In the lab, LaN (Fm-3m) shows a volume of 18.62 Å³/atom (diffraction). BEEF-vdW predicts that lanthanum mononitride (R3m, rhombohedral) has a volume per atom of 19.0 Å³/atom.
DFT (r2SCAN) predicts that LiMgHfPd (P4/nmm, tetragonal) has a volume per atom of 18.9 Å³/atom.
r2SCAN+rVV10 predicts that Ta9Bi (C2/m, monoclinic) (spin-paired calculation) has a volume per atom of 19.0 Å³/atom.
DFT (r2SCAN) predicts that Gd4Ru3Pd (Im-3m, cubic) has a volume per atom of 20.4 Å³/atom.
r2SCAN+U+rVV10 predicts that Mo2O5Cl2 (P-1, triclinic) has a volume per atom of 16.8 Å³/atom.
Experiment gives Mg2SiO4 (Imma) a volume of 9.61 Å³/atom (diffraction). DFT (r2SCAN) predicts that wadsleyite (dimagnesium silicate) has a volume per atom of 9.6 Å³/atom.
DFT (r2SCAN) gives CaYS2 (R-3m, rhombohedral) a volume per atom of 21.9 Å³/atom.
DFT (r2SCAN) gives Lu2Co4B4C2H (Amm2) (no spin) a volume per atom of 9.6 Å³/atom.
hybrid DFT (HSE06) predicts that Ba3PbNd8Pd4O20 (Pnc2, orthorhombic) has a volume per atom of 15.0 Å³/atom.
DFT (r2SCAN) gives Ca2CdF6 (Immm, orthorhombic) a volume per atom of 13.3 Å³/atom.
As measured, TiSe2 (P-3m1) has a volume of 21.60 Å³/atom (diffraction). DFT-PBE predicts that titanium(IV) selenide (P-3m1, trigonal) has a volume per atom of 24.4 Å³/atom.
DFT (r2SCAN) predicts that Ca3Y2O6 (C2/m, monoclinic) has a volume per atom of 15.0 Å³/atom.
DFT (r2SCAN) predicts that wurtz-kesterite Li2ZnSnS4 has a volume per atom of 21.4 Å³/atom.
DFT (r2SCAN) predicts that Pd2BiTe (P-6m2, hexagonal) has a volume per atom of 22.2 Å³/atom.
r2SCAN+rVV10 predicts that Tl3SbS3 (R3m, rhombohedral) has a volume per atom of 27.6 Å³/atom.
As measured, LaIrSi (P213) has a volume of 21.47 Å³/atom (diffraction). DFT (r2SCAN) gives LaIrSi (I4_1md, tetragonal) a volume per atom of 21.8 Å³/atom.
DFT (r2SCAN) gives Ba2Pd2In (Immm, orthorhombic) a volume per atom of 28.4 Å³/atom.
Experimentally, K2Ag2GeS4 (C2/c) has a volume of 24.66 Å³/atom (diffraction). DFT (r2SCAN) predicts that K2Ag2GeS4 (Fddd, orthorhombic) has a volume per atom of 25.0 Å³/atom.
Experiment gives Hg3Te2Br2 (I213) a volume of 31.01 Å³/atom (diffraction). r2SCAN+rVV10 gives Hg3Te2Br2 (I213) a volume per atom of 31.4 Å³/atom.
DFT (r2SCAN) predicts that Mg2In (P-62m, hexagonal) has a volume per atom of 22.6 Å³/atom.
DFT (r2SCAN) gives CaYPd2 (P1, triclinic) a volume per atom of 23.4 Å³/atom.
DFT (r2SCAN) predicts that ZrPd (P4/nmm) has a volume per atom of 18.7 Å³/atom.
DFT-PBE predicts that ordered Ta0.5Nb0.5 (P4/mmm, tetragonal) has a volume per atom of 18.5 Å³/atom.
Measurements on PtBi2 (Pa-3) find a volume of 25.09 Å³/atom (diffraction). r2SCAN+rVV10 gives pyrite-type platinum dibismuthide (Pa-3, cubic) a volume per atom of 25.4 Å³/atom.
r2SCAN+D4 gives GaAlS3 (Pnma, orthorhombic) a volume per atom of 20.0 Å³/atom.
DFT (r2SCAN) gives SrHg2F6 (Immm, orthorhombic) a volume per atom of 14.9 Å³/atom.
DFT (r2SCAN) gives NdNi2Sb2 (Pnma) a volume per atom of 19.8 Å³/atom.
DFT (r2SCAN) gives ThRhAs (P63/mmc) a volume per atom of 20.9 Å³/atom.
DFT (r2SCAN) predicts that Ga2SnTe4 (I-4, tetragonal) has a volume per atom of 34.2 Å³/atom.
Experiment gives CrO2 (P42/mnm) a volume of 9.50 Å³/atom (diffraction). DFT (r2SCAN) predicts that rutile chromium(IV) oxide (P4_2/mnm, tetragonal) has a volume per atom of 9.4 Å³/atom.
DFT (r2SCAN) predicts that URuSb2 (P4/nmm) has a volume per atom of 22.9 Å³/atom.
DFT (r2SCAN) predicts that Y3Cu2Al7 (R-3m, rhombohedral) has a volume per atom of 18.3 Å³/atom.